Computed values

Crystal  Space group  Case  Functional  Remark  Result  experiment
Ni2Cu5  C2/m  -  AM05  -  electronic DOS in a window of about ±0.2 eV centered on the Fermi energy 0.604 states/eV per atom  -
FeSe (iron monoselenide)  P4/nmm  freestanding sheet, 1L  LDA  doubtful  electronic DOS in a window of about ±0.2 eV centered on the Fermi energy 0.717 states/eV per atom  -
L10 NiPt  P4/mmm  -  PBEsol  -  electronic DOS in a window of about ±0.2 eV centered on the Fermi energy 1.459 states/eV per atom; mean Fermi velocity ⟨vF⟩ 3.192 10⁵ m/s; spin polarisation near the Fermi level -51.92 %; maximum local spin moment 0.761 μB  Ni0.5Pt0.5 (alloy, Fm-3m): ordered moment = 0.28 μB (for Ni, magnetic diffuse neutron scattering)
W  Im-3m  (110) surface, 11.3 Å film  WC  -  electronic DOS in a window of about ±0.2 eV centered on the Fermi energy 0.724 states/eV per atom  -
δ-hafnium(III) nitride(001) surface  -  thickness t = 9.1 Å  PBE+rVV10L  -  electronic DOS in a window of about ±0.2 eV centered on the Fermi energy 0.455 states/eV per atom  -
CaF2-type nickel disilicide(111) surface  -  thickness t = 18.7 Å  PBEsol  -  electronic DOS in a window of about ±0.2 eV centered on the Fermi energy 0.311 states/eV per atom  -
PdNiInSb  Pmn21  -  r2SCAN  -  electronic DOS in a window of about ±0.2 eV centered on the Fermi energy 0.333 states/eV per atom  -
Ni2SbAs(11-20) surface  P-6m2  thickness t = 11.3 Å  PBEsol  -  electronic DOS in a window of about ±0.2 eV centered on the Fermi energy 0.599 states/eV per atom  -
L11 PtCu(10-10) surface  R-3m  thickness t = 6.2 Å  PBEsol  -  electronic DOS in a window of about ±0.2 eV centered on the Fermi energy 0.826 states/eV per atom  -
PdNi3  -  (110)-oriented film, approximately 8 Å thick, {111} in cubic notation, with platinum replacing the outermost palladium  PBEsol  -  electronic DOS in a window of about ±0.2 eV centered on the Fermi energy 1.724 states/eV per atom; spin polarisation near the Fermi level -76.59 %; maximum local spin moment 0.809 μB  -
NaAlSi  -  (100)-oriented film, approx. thickness 8 Å, Tl instead of the outermost Al  PBEsol  -  electronic DOS in a window of about ±0.2 eV centered on the Fermi energy 0.398 states/eV per atom  -
TiSi  -  (010) film, about 8 Å thick  PBE  -  electronic DOS in a window of about ±0.2 eV centered on the Fermi energy 0.868 states/eV per atom  -
rock-salt lanthanum monoselenide(001) surface  Fm-3m  thickness t = 12.2 Å  PBE  -  electronic DOS in a window of about ±0.2 eV centered on the Fermi energy 0.665 states/eV per atom  -
2H-niobium(IV) selenide  -  freestanding sheet, number of layers: 3  r2SCAN+D3(BJ)  -  electronic DOS in a window of about ±0.2 eV centered on the Fermi energy 0.894 states/eV per atom  -
NaBi  P4/mmm  (110) surface, 7.3 Å film  optB88-vdW  -  electronic DOS in a window of about ±0.2 eV centered on the Fermi energy 0.908 states/eV per atom  -
δ-AuSn  P63/mmc  (10-10) surface, 18.8 Å film  PBEsol  doubtful  electronic DOS in a window of about ±0.2 eV centered on the Fermi energy 0.349 states/eV per atom  -
Ti2HfCN2(110) surface  I4/mmm  thickness t = 6.6 Å  PBEsol  -  electronic DOS in a window of about ±0.2 eV centered on the Fermi energy 0.288 states/eV per atom  -
orthorhombic PtSi  Pnma  (100) surface, 8.5 Å film  RPBE  -  electronic DOS in a window of about ±0.2 eV centered on the Fermi energy 0.351 states/eV per atom  -
CoNiGeSi(010) surface  Pmn21  thickness t = 10.6 Å  PBE  -  electronic DOS in a window of about ±0.2 eV centered on the Fermi energy 0.768 states/eV per atom  -
MgIn2Sb(010) surface  Cm  thickness t = 4.1 Å  PBE+D3(BJ)  -  electronic DOS in a window of about ±0.2 eV centered on the Fermi energy 0.500 states/eV per atom  -
hexagonal rhenium diboride(10-10) surface  -  thickness t = 7.5 Å  PBEsol  -  electronic DOS in a window of about ±0.2 eV centered on the Fermi energy 0.307 states/eV per atom  -
ZrSnSe4  P2/m  -  LDA  -  electronic DOS in a window of about ±0.2 eV centered on the Fermi energy 0.262 states/eV per atom  -
CoFe(010) surface  Cmmm  thickness t = 6.0 Å  PW91  -  electronic DOS in a window of about ±0.2 eV centered on the Fermi energy 0.896 states/eV per atom; spin polarisation near the Fermi level -56.55 %; maximum local spin moment 2.688 μB  -
1T-titanium(IV) selenide  -  freestanding sheet, number of layers: 2  LDA  -  electronic DOS in a window of about ±0.2 eV centered on the Fermi energy 0.303 states/eV per atom  -
3R-Nb2CS2  -  -  LDA  -  electronic DOS in a window of about ±0.2 eV centered on the Fermi energy 0.317 states/eV per atom  -
Pd (palladium)  -  (001)-oriented film, approx. thickness 10 Å, Cu instead of the outermost Pd  PBE  -  electronic DOS in a window of about ±0.2 eV centered on the Fermi energy 1.152 states/eV per atom  -
MnNiSeTe(11-20) surface  P3m1  thickness t = 7.8 Å  PBE  doubtful  electronic DOS in a window of about ±0.2 eV centered on the Fermi energy 0.527 states/eV per atom; spin polarisation near the Fermi level 45.70 %; maximum local spin moment 3.712 μB  -
Ti2SiGe  C2/m  (100) surface, 6.5 Å film  r2SCAN  -  electronic DOS in a window of about ±0.2 eV centered on the Fermi energy 0.594 states/eV per atom  -
orthorhombic cupric telluride  -  freestanding sheet, 1L  r2SCAN+D3(BJ)  -  electronic DOS in a window of about ±0.2 eV centered on the Fermi energy 0.329 states/eV per atom  -
PbSiGe2(11-20) surface  R3m  thickness t = 6.3 Å  PBEsol  -  electronic DOS in a window of about ±0.2 eV centered on the Fermi energy 0.438 states/eV per atom  -
IrGe  Pnma  (001) surface, 9.4 Å film  PBEsol  doubtful: the average over energy may be far from the value at the Fermi level itself, and can even change the other way  electronic DOS in a window of about ±0.2 eV centered on the Fermi energy 0.439 states/eV per atom  -
NiSe (nickel monoselenide)  P4/nmm  freestanding sheet, number of layers: 2  LDA  -  electronic DOS in a window of about ±0.2 eV centered on the Fermi energy 1.105 states/eV per atom  -